Nb2VN3 (Immm) by revPBE => density of states within about 0.2 eV of the Fermi level 0.554 states/eV per atom, spin polarisation near the Fermi level 28.60 %, largest spin moment on one atom 1.290 μB
Pd (palladium) by DFT (PBEsol) => bulk modulus 205 GPa; vs observed: bulk modulus 189 GPa (isothermal)
cubic perovskite barium titanate by PET-OMat-S+D3(BJ) (machine-learned potential) (remark: without LO-TO splitting) => top optical phonon 464 cm-1; vs observed: BaTiO3 (tetragonal perovskite, P4mm): highest zone-centre phonon 520 cm⁻¹ (powder, 300 K, Raman spectroscopy)
Rb$_{4}$HfPtBr$_{12}$ (P$\bar{3}$m1, #164) by DFT (PBEsol) => calculated band gap 1.38 eV
Hf$_{2}$Ti$_{3}$O$_{10}$ (R$\bar{3}$m, #166), at 15 GPa by DFT (PBE) => volume 9.5 Å³/atom
ScPb$_{2}$SbO$_{6}$ (P4/mmm, #123), at 6 GPa by DFT (PBE) => change in volume -3.819 %
Ba$_{6}$GeSnO$_{2}$ (P4/mmm, #123) by SCAN (remark: doubtful: it includes the strain energy of another functional's geometry) => energy of formation -1.48 eV/atom
GeSiO4 (P2) by SevenNet-0 (machine-learned potential) => volume 13.9 Å³/atom
MgSc2Ga2 (P4/mbm), +1.5% biaxial strain in the (001) plane, other dimensions held by DFT (PBEsol) => density of states within about 0.2 eV of the Fermi level 0.756 states/eV per atom, energy relative to the unstrained cell 3.910 meV/atom, mean in-plane stress, positive in tension 2.319 GPa
LiScAuSn (F$\bar{4}$3m, #216) by r2SCAN meta-GGA => density 8.254 g/cm³, mean distance to the nearest neighbour 2.885 Å, lattice constant a 6.663 Å, mean distance from the Sc site to its 8 nearest neighbours 2.885 Å
Mo2SSe2Te (P3m1), at 8 GPa by PBE+D3(BJ) => lowest optical phonon at the zone centre (negative if imaginary) 50.47 cm⁻¹
Pb$_{2}$ZrHfO$_{6}$ (P4mm, #99), on the lattice of Pb2ZrTiO6 by r2SCAN meta-GGA => calculated smallest direct gap 3.198 eV
TiPdPt$_{2}$Si$_{3}$Ge (Pm, #6), -1.5% uniaxial strain along [001] by DFT (PBEsol) => volume 15.3 Å³/atom
anatase titanium dioxide, -1.2% biaxial strain in the (001) plane by DFT (PBEsol) => volume 11.3 Å³/atom; vs observed: unstrained TiO2 (I41/amd): volume 11.36 Å³/atom (diffraction)
InGa$_{2}$N$_{2}$Sb (Imm2, #44), +2% biaxial strain in the (001) plane by MACE-MPA-0 (machine-learned potential) => volume 17.8 Å³/atom
Sn$_{2}$Si$_{2}$CGe$_{3}$ (R3m, #160), -3% biaxial strain in the (0001) plane by DFT (PBEsol) => density of states within about 0.2 eV of the Fermi level 0.150 states/eV per atom, energy relative to the unstrained cell 21.59 meV/atom, mean in-plane stress, positive in tension -5.347 GPa